Calculated properties

Task: estimate the MACE-MPA-0 (machine-learned potential) result for ScNbGe2 (Pmn21) (+0.75% biaxial strain in the (100) plane).
Answer: volume 17.9 Å3/atom

Q: What does PET-OMat-S (machine-learned potential) give for GaAl4As5 (R3m) (+2.4% uniaxial strain along [0001])?
A: The volume is 24.0 Å3/atom.

Q: What does PBE give for monoclinic ordered W₀.₄Mo₀.₆ (C2/m)?
A: The volume is 15.9 Å3/atom.

Task: estimate the MEAM (force field) result for rhombohedral CoCu₃ (R3̄m).
Answer: volume 11.7 Å3/atom

Task: estimate the PBE result for PX-phase PbTiO₃.
Answer: volume 15.3 Å3/atom
In experiments on it, the volume is 14.65 Å³/atom (293 K, diffraction).

Q: What does PBE give for orthorhombic CoNi₃Si₈ (Cmmm)?
A: The volume is 13.2 Å3/atom.

Q: What does PBE give for hexagonal NiMoP₂ (P6₃/mmc) (uniaxial strain ∥ [0001]: +1.2%)?
A: The volume is 13.6 Å3/atom.

Task: estimate the GFN1-xTB (tight binding) result for GeSi5N8 (R-3m) (at 3 GPa).
Answer: volume 9.1 Å3/atom

Task: estimate the PBEsol result for orthorhombic Fe₃Co₃Pb₂C₂ (Pmmm).
Answer: volume 11.5 Å3/atom

Task: estimate the LDA result for rock-salt GeSe.
Answer: volume 21.9 Å3/atom
Experimentally, GeSe (Pnma) has a volume of 22.57 Å³/atom (diffraction).

Task: estimate the LDA result for rhombohedral ordered NiGe₀.₂₅Si₀.₇₅ (R3) (biaxial ε∥ = +1%, (0001) plane).
Answer: volume 11.3 Å3/atom

Q: What does SevenNet-0 (machine-learned potential) give for cubic GeTe (Fm3̄m)?
A: The volume is 27.1 Å3/atom.
As measured, it has a volume of 26.81 Å³/atom (diffraction).

Q: What does RPBE give for orthorhombic InBAsSb (Pmm2) (biaxial ε∥ = +1%, (001) plane)?
A: The volume is 24.4 Å3/atom.

Q: What does PET-OMAD-S+D3(BJ) (machine-learned potential) give for 2H-CuGaO₂ (P6₃/mmc) (biaxial ε∥ = +3%, (0001) plane)?
A: The volume is 11.2 Å3/atom.
Experimentally, unstrained CuGaO2 (R-3m) has a volume of 11.32 Å³/atom (diffraction).

Q: What does PET-OMAD-S (machine-learned potential) give for monoclinic Ge₁₁Si (Cm)?
A: The volume is 22.5 Å3/atom.

Q: What does r2SCAN+rVV10 give for rock-salt ZrC (Fm3̄m)?
A: The volume is 13.0 Å3/atom.
As measured, it has a volume of 12.98 Å³/atom (298 K, diffraction).

Task: estimate the PET-OMAD-S+D3(BJ) (machine-learned potential) result for Cs3CuO (P63/mmc).
Answer: volume 32.9 Å3/atom

Q: What does SevenNet-l3i5+D3(BJ) (machine-learned potential) give for wurtzite CuCl?
A: The volume is 18.8 Å3/atom.
In the lab, it shows a volume of 21.25 Å³/atom (diffraction).

Task: estimate the PBE+D3(BJ) result for trigonal ReVS₄ (P3̄m1).
Answer: volume 16.4 Å3/atom

Q: What does PET-OMat-S (machine-learned potential) give for FeMo2 (P-3m1) (P-3m1 order with 42% unlike pairs)?
A: The volume is 14.4 Å3/atom.

Task: estimate the PBE result for tetragonal Mg₂SnTiO₆ (P4mm).
Answer: volume 13.7 Å3/atom

Q: What does PBEsol give for monoclinic ordered Ge₀.₁₂₅Si₀.₈₇₅ (Pm) (uniaxial strain ∥ [001]: -1.2%)?
A: The volume is 20.3 Å3/atom.

Q: What does GFN1-xTB (tight binding) give for SnSiGe2 (P-4m2) (-1% biaxial strain in the (001) plane)?
A: The volume is 25.0 Å3/atom.

Task: estimate the PET-MAD-S 1.6+D3(BJ) (machine-learned potential) result for trigonal ordered Ga₀.₆₂₅Al₀.₃₇₅Te (P3m1).
Answer: volume 30.5 Å3/atom

Task: estimate the PBE+SOC result for cubic BaSnO₃ (Pm3̄m) (uniaxial strain ∥ [001]: -1.5%).
Answer: volume 14.6 Å3/atom
When unstrained BaSnO3 (Pm-3m) is measured, the volume is 13.87 Å³/atom (diffraction).

Task: estimate the r2SCAN+D3(BJ) result for hexagonal In₂NP (P6̄m2).
Answer: volume 24.7 Å3/atom

Q: What does PET-OMat-S (machine-learned potential) give for tetragonal Pt₃Ni₃Pb₂ (P4̄m2)?
A: The volume is 15.8 Å3/atom.

Q: What does MACE-MPA-0 (machine-learned potential) give for rhombohedral ordered Ga₀.₅Al₀.₅P (R3m)?
A: The volume is 20.8 Å3/atom.

Q: What does PBEsol give for Heusler Co₂MnSb (Fm3̄m)?
A: The volume is 13.0 Å3/atom.

Task: estimate the MACE-MPA-0 (machine-learned potential) result for anatase-type SnO₂ (I4₁/amd).
Answer: volume 14.1 Å3/atom
In the lab, SnO2 (P42/mnm) shows a volume of 11.91 Å³/atom (diffraction).

Task: estimate the PBEsol result for orthorhombic GeSb₂Se₂Te₂ (Imm2) (under 1 GPa pressure).
Answer: volume 27.9 Å3/atom

Q: What does MACE-MPA-0 (machine-learned potential) give for orthorhombic ordered Si₀.₅Ge₀.₅ (Pmna)?
A: The volume is 21.7 Å3/atom.